First-principles data

When Co₄Pt₂TaTi (Pmm2) is calculated with PBEsol+DMFT, the computed bandgap energy is 0.00 eV.
In the lab, AgAlTe2 (I-42d) shows a band gap of 2.35 eV. We ran WC on AgAlTe₂ (Pmn2₁) and found that its computed bandgap energy is 0.00 eV.
We ran MACE-MPA-0 (machine-learned potential) on BPt₆Ti₂ (Fm3̄m) and found that its lowest zone-center optical phonon frequency (negative if imaginary) is 40.34 cm^-1.
When SiO2 (Ama2) (at 12 GPa) is calculated with HSE06 hybrid DFT, the longest O–neighbour distance in the first coordination sphere is 1.607 Å and the relative volume variation is -24.78 %.
We ran SevenNet-0 (machine-learned potential) on Mo₂Si₄TaTi (Pmm2) (-1.2% equibiaxial strain in (100)) and found that its volume is 15.4 Å^3/atom.
When CoGd₆Te₂ (P6̄2m) (under uniaxial strain of -1% in the [0001] direction) is calculated with HSE06 hybrid DFT (remark: doubtful), the computed bandgap energy is 0.00 eV.
We ran DD-RSH-CAM on C₈H₁₈As₂O₄ (C2/m) (at p = 1 GPa) and found that its computed bandgap energy is 7.60 eV.
We ran r2SCAN meta-GGA on NiRh₄Zr₃ (P4/mmm) (remark: doubtful: the average over energy may be far from the value at the Fermi level itself, and can even change the other way) and found that its density of states within about 0.2 eV of the Fermi energy is 0.515 states/eV per atom.
When Ag₃Cs₂KO₆ (C2/m) is calculated with BLYP+D3 (remark: doubtful), the hole effective mass (harmonic mean over directions) is 2.070 m0.
When Mn₂NpSi₂ (P4/mmm) is calculated with r2SCAN meta-GGA (remark: doubtful), the volume is 16.1 Å^3/atom.
When ordered WS₀.₅Se₁.₅ (P3m1) is calculated with rev-vdW-DF2, the volume is 19.9 Å^3/atom.
We ran MS0 on Ba2VInAl2S8 (P-42m) (on the lattice of Sr2VInAl2S8) and found that its net magnetic moment μ is 0.14 μ_B/atom.